Computed values

Crystal & Space group & System & lab value & Method & Remark & Result \\
\hline
fluorite-type Al$_2$Cu & - & - & Al2Cu (θ, tetragonal, I4/mcm): density 4.34 g/cm³ & PBEsol & - & cell length a 5.729 angstrom; crystal density 4.150 g/cc; average nearest-neighbor distance ⟨d$_{NN}$⟩ 2.481 angstrom; distance from copper to the closest atom in its first coordination shell 2.481 angstrom; d$_{max}$ from Cu to its first coordination shell 2.481 angstrom \\
GaIn$_2$P$_2$Sb & P3m1, No. 156 & - & - & WC & - & E$_{form}$ -0.09 eV/atom \\
AsCCsLuSc & P4$_2$mc, No. 105 & - & - & PET-OMat-S (machine-learned potential) & - & E$_{form}$ -0.42 eV/atom \\
SSe$_3$Sn$_3$Te$_2$ & - & atomically thin sheet & - & r2SCAN & - & theoretical energy band gap 0.26 eV \\
SiTi & Fm-3m & -1.5% biaxial strain in the (001) plane, other dimensions held & - & PET-MAD-S 1.6 (machine-learned potential) & - & energy relative to the unstrained structure 7.595 meV atom⁻¹; average in-plane stress (tensile positive) -5.295 GPa \\
HInO$_2$ & Pmn2$_1$, No. 31 & biaxially strained by -1.2% in the (001) plane & - & r2SCAN+D4 & - & energy relative to the unstrained structure 2.491 meV atom⁻¹; average in-plane stress (tensile positive) -3.014 GPa \\
Na4MgTe2Cl2 & I4/mmm & -0.75% uniaxial strain along [110] & - & HSE06 & doubtful: the step to a band edge, which was taken from another method's bands, may not hold here & theoretical energy band gap 1.40 eV \\
ZrAs & F-43m & - & - & revPBE & - & E$_{form}$ -0.47 eV/atom \\
CGe & P6$_3$mc, No. 186 & same cell size and shape as SiC & - & PBEsol & - & average nearest-neighbor distance ⟨d$_{NN}$⟩ 1.886 angstrom; average distance from the Ge site to its 4 nearest neighbors 1.888 angstrom \\
CdGe$_2$O$_6$Zn & R3, No. 146 & - & - & MACE-MPA-0 (machine-learned potential) & - & modulus of rigidity (Hill average) 42.81 GPa; polycrystalline Young's modulus (Hill) 111.9 GPa; elastic modulus C$_{11}$ 277.6 GPa; elastic modulus C$_{12}$ 116.0 GPa; elastic modulus C$_{13}$ 28.50 GPa; elastic modulus C$_{33}$ 105.6 GPa \\
Cd3ZnS4 & P-43m & - & - & Stillinger-Weber (force field) & without LO-TO splitting & highest phonon wavenumber at q = 0 (without LO–TO splitting) 417 cm-1 \\
dhcp Cu & - & - & - & GFN1-xTB (tight binding) & - & softest optical mode frequency at q = 0 (negative if unstable) 48.19 cm-1 \\
NbWCN & Pmm2 & +2.25% shear strain between [001] and [010] & - & PET-OMAD-S (machine-learned potential) & - & energy relative to the unstrained structure 3.109 meV atom⁻¹; τ 4.220 GPa \\
W2MoS3Se3 & - & sheet, +3% biaxial strain in its plane & - & GLLB-SC & - & effective mass of electrons 0.34 m_e \\
β-quartz GeO$_2$ & - & at a pressure of 4 GPa & GeO2 (rutile, P42/mnm) at ambient pressure: band gap 4.68 eV (10 K, optical absorption) & optB88-vdW & - & theoretical minimum direct band gap 3.260 eV \\
ordered Ge$_{0.5}$Si$_{2.5}$N$_4$ & Pm, No. 6 & biaxially strained by -2% in the (001) plane & - & PBEsol & doubtful & energy relative to the unstrained structure 12.35 meV atom⁻¹ \\
CN$_2$Zr$_3$ & C2/m, No. 12 & - & - & r2SCAN & - & average distance from the Zr site to its 6 nearest neighbors 2.314 angstrom \\
NiAs-type MoN & - & under +4.5% shear between [0001] and [11$\bar{2}$0] & - & PBEsol & - & density of states within about 0.2 eV of the Fermi energy 0.469 states/eV per atom; Fermi velocity averaged over the Fermi surface 6.824 10⁵ m/s; energy relative to the unstrained structure 18.64 meV atom⁻¹; τ 13.39 GPa \\
Mg$_3$P$_2$ & P$\bar{3}$m1, No. 164 & - & - & PBE+D3 & - & bulk modulus B$_0$ 66 GPa \\
CaO$_6$SrTi$_2$ & Pmm2, No. 25 & - & - & MACE-MPA-0 (machine-learned potential) & - & E$_{form}$ -3.27 eV/atom \\
Ga2AlP2Sb & P3m1 & - & - & MACE-MPA-0 (machine-learned potential) & without LO-TO splitting & highest phonon wavenumber at q = 0 (without LO–TO splitting) 410 cm-1 \\
Bi$_2$MgS$_6$Ti & R3, No. 146 & - & - & AM05 & doubtful: it includes the strain energy of another functional's geometry & E$_{form}$ -0.79 eV/atom \\
CoIn$_3$ & P4$_2$/mnm, No. 136 & - & volume 20.68 Å³/atom (diffraction) & PBE & - & volume 21.1 Å³ per atom \\
LiO$_2$Sb & Pmma, No. 51 & - & - & LDA & doubtful: it relaxed to a cell whose proportions differ from the given one's by over 8% & volume 12.7 Å³ per atom \\
BaK$_2$O$_{12}$V$_4$ & I$\bar{4}$, No. 82 & - & - & r2SCAN & - & magnetization M 0.00 Bohr magnetons per atom \\
InSe & - & sheet & - & PBEsol & - & theoretical energy band gap 1.62 eV \\
CuGaO$_6$Ti$_2$ & R3, No. 146 & [1$\bar{1}$00] axis strained uniaxially by +1.6% & - & PBE & - & volume 10.5 Å³ per atom \\
HfO$_6$Sr$_2$Ti & P4mm, No. 99 & - & - & PBE & doubtful & m$_h$* (harmonic average over directions) 1.235 m_e \\
Cu$_2$In$_2$S$_3$Se & C2, No. 5 & - & - & r2SCAN & doubtful: the gap is so narrow that the bands may be inverted & m$_h$* (harmonic average over directions) 0.235 m_e \\
PbSSnTe & Pmmn, No. 59 & - & - & PET-OMat-S (machine-learned potential) & without LO-TO splitting & highest phonon wavenumber at q = 0 (without LO–TO splitting) 163 cm-1 \\
PbTe & P6$_3$/mmc, No. 194 & - & PbTe (Fm-3m): hole mass 0.3 m_e (1e+20 carriers per cm³, 298 K, p-type, optical free-carrier effective mass, infrared reflectivity dispersion analysis) & PBEsol & - & m$_h$* (harmonic average over directions) 0.181 m_e \\
ordered Cd$_{0.5}$Zn$_{0.5}$Te & P3m1, No. 156 & - & - & HSE06@PBE & - & theoretical energy band gap 1.53 eV \\